| crystal | symmetry | method | result | expt. |
|---|---|---|---|---|
| PdInSn | No. 62 | r²SCAN | formation energy -0.43 eV per atom | - |
| beta-magnesium arsenide | - | HSE06 | volume 21.2 Å³ per atom | Mg3As2 (Pn-3m): volume = 22.70 Å³/atom (diffraction) |